Calculated properties

DFT-LDA run on WMoIrAg (#51), (100) face, 8.9 Å film finished: computed energy gap = 0.0 eV
HSE12 run on Sn₂HgBi₂ (#2), (001) face, 5.7 Å film finished: computed energy gap = 0.0 eV
LC-ωPBE run on ScSb₃Se₄S₂ (#6) finished: computed energy gap = 5.2 eV
HSE06 hybrid DFT run on CaPtGe (#189), (10-10) face, 6.1 Å film finished: computed energy gap = 0.0 eV
HSE06 hybrid DFT run on Cu₇Si (#71) finished: computed energy gap = 0.0 eV
EV93 run on SrCo₂N₂ (#140) finished: computed energy gap = 0.0 eV
HSE06 hybrid DFT run on Sc₂ZrAl₆ (#191), (10-10) face, 13.3 Å film finished: computed energy gap = 0.0 eV
HSE06 hybrid DFT run on Ti₂MoAu (#225), (110) face, 8.9 Å film finished: computed energy gap = 0.0 eV
vdW-DF2 run on Ni6In2Sn3Sb (Pmm2) finished: computed energy gap = 0.0 eV
vdW-DF3-opt2 run on delafossite ScCuO₂ (#166) finished: computed energy gap = 2.3 eV; vs experiment: optical gap = 3.88 eV (3-layer polytype, powder, UV-vis absorption spectra)
HSE06 hybrid DFT run on In₅AlAs₆ (#157), (10-10) face, 6.4 Å film finished: computed energy gap = 1.6 eV
HSE06 hybrid DFT run on lithium metagermanate (#44) finished: computed energy gap = 4.8 eV; vs experiment: Li2GeO3 (Cmc21): optical gap = 6.0 eV